Crystal  Space group  Case  experiment  Method  Remark  Result
cinnabar-type cadmium telluride  -  -  CdTe (F-43m): formation enthalpy -102 kJ/mol (293 K)  PBEsol  -  enthalpy of formation -0.30 eV atom⁻¹
fluorite cadmium fluoride  -  -1.5% axial strain in the [110] direction  unstrained CdF2 (Fm-3m): smallest direct gap 8.4 eV  HSE06@PBE  -  theoretical smallest direct gap 5.592 eV
Be4 S7 Se1 Zn4  No. 156  -  -  PBE  -  volume per atom 17.7 Å³ per atom
Al1 Cs1 Se1 Te1  No. 69  +1.5% axial strain in the [010] direction  -  PBE  -  electron effective mass m* 0.46 mₑ
HfMoSe4  P2/m  on the lattice of HfVSe4  -  PBE  -  near-EF spin polarization -3.20 %; maximum local spin moment 0.397 Bohr magnetons
ordered Hf0.5Ti0.5O2  No. 119  +1.6% (001) biaxial strain  -  LDA  -  out-of-plane strain normal to (001) -2.093 %
Fe1 Ni1 Pd1 Pt1  No. 47  biaxially strained by -3.6% in the (001) plane, cell otherwise fixed  -  LDA (VWN)  -  net magnetic moment μ 1.10 Bohr magnetons per atom
As1 Br1 Hg2  No. 160  -  -  SevenNet-0 (machine-learned potential)  -  elastic stiffness c44 1.80 GPa
vacancy-ordered double perovskite cesium tin(IV) chloride  -  under 1 GPa pressure  Cs2SnCl6 (Fm-3m) at ambient pressure: volume 30.77 Å³/atom (diffraction)  SCAN  -  volume per atom 29.4 Å³ per atom
Ge1 O8 Si1 Sn2  No. 5  -0.5% (001) biaxial strain  -  PBEsol  -  theoretical smallest direct gap 2.630 eV
Mg1 Ni2 O3  No. 164  -3% (0001) biaxial strain  -  PBEsol  -  wavenumber of the lowest-lying optical phonon at the Brillouin zone centre (negative if imaginary) 166.9 1/cm
Na6 Sn2 Zn1  No. 12  -  volume 28.26 Å³/atom (293 K, diffraction)  PET-MAD-S 1.6 (machine-learned potential)  -  volume per atom 27.6 Å³ per atom
tin disulfide (SnS2)  No. 227  -  -  PBE+D3(BJ)  -  Poisson's ratio (Voigt–Reuss–Hill average) 0.228; longitudinal wave velocity of the polycrystalline aggregate 4.264 km/s; transverse acoustic velocity vT in polycrystalline form 2.532 km/s; Debye temperature from elastic constants 293.1 K
Al1 As3 Ga2  No. 156  +3% (0001) biaxial strain  -  r²SCAN+rVV10  -  E(ε) − E(0) 20.31 meV/atom; mean biaxial stress (tension positive) 4.640 GPa
iron(II) selenide (FeSe)  -  freestanding sheet, +2% uniaxial strain along the shortest lattice vector  -  LDA  doubtful  wavenumber of the lowest-lying optical phonon at the Brillouin zone centre (negative if imaginary) 138.2 1/cm
ordered Sn0.75Si0.25O2  No. 47  +1% (010) biaxial strain  -  PBE  -  directional harmonic mean hole mass ⟨1/mh*⟩⁻¹ 1.987 mₑ; E(ε) − E(0) 3.312 meV/atom; mean biaxial stress (tension positive) 4.521 GPa